compound, symmetry, case, theory, remark, result, experiment
C₁₆H₁₂N₂O₈PtS₄, #2, at a pressure of 4 GPa, rVV10, doubtful: the cell isn't fully relaxed, calculated minimum direct band gap 1.055 eV, -
A15 Nb₃Au, -, biaxially strained by -1.2% in the (001) plane, SevenNet-l3i5 (machine-learned potential), -, mean atomic volume 18.0 Å³ per atom, unstrained Nb3Au (Pm-3n): volume = 17.73 Å³/atom (diffraction)
AgInTe2, Pca21, -, B1WC, doubtful: it includes the strain energy of another functional's geometry, configurational energy (Pna21 ordering taken as zero) 63.73 meV/atom, -
N, P42/mnm, at 4 GPa, HSE06+D3, -, unit cell dimension c 4.746 Å; volumetric mass density 1.568 g/cm^3; mean nearest-neighbor separation 1.100 Å, N2 (solid) at ambient pressure: density = 1.03 g/cm³
BaTl₂Se₂O₈, #166, -, SevenNet-0 (machine-learned potential), -, second-order elastic constant C44 4.79 GPa; ν (Hill average) 0.404, -
Pd₅Co₂SiGe₃, #156, in the Ni₅Co₂SiGe₃ lattice, v2-sregTM, -, DOS near E_F (about ±0.4 eV) 0.433 states/eV per atom, -
CTe₂, #64, at a pressure of 0.5 GPa, rVV10, -, mean atomic volume 31.5 Å³ per atom, -
Sn₅SiGe₆, #156, biaxially strained by -1% in the (0001) plane, HSE06, -, DOS near E_F (about ±0.4 eV) 0.031 states/eV per atom, -
MnFe₃Ni₁₂, #123, -, MEAM (force field), -, lowest optical phonon frequency at Γ (imaginary shown as negative) 79.92 cm⁻¹, -
RbFeI₃, #194, "spiral order, spins rotating in 90° steps", HSE06, -, net spin moment 0.00 Bohr magnetons per atom, -
BaCu6As2, P4/mmm, -, PBEsol, -, formation energy per atom -0.28 eV per atom, -
TiPtSi, #62, -, rev-vdW-DF2, -, calculated band gap 0.00 eV, -
In4GaAsSb4, Imm2, -, PBEsol, -, calculated band gap 0.00 eV, -
FeGe₂, #12, -, PET-OMat-S (machine-learned potential), -, Hill-averaged shear modulus G_H 75.20 GPa; E_VRH 188.3 GPa; ν (Hill average) 0.252; longitudinal acoustic velocity (polycrystalline average) 5.434 km s⁻¹; polycrystalline transverse sound velocity 3.128 km s⁻¹; elastic-constant Debye temperature T_D 424.3 K, -
Hg3ZnS2Te2, P3m1, +1.2% biaxial strain in the (0001) plane, LDA, -, strain energy E_s 1.936 meV/atom; mean biaxial stress (tension positive) 1.089 GPa, -
Ir₂CoAl₂, #139, -, PET-OMat-S (machine-learned potential), -, formation energy per atom -0.39 eV per atom, -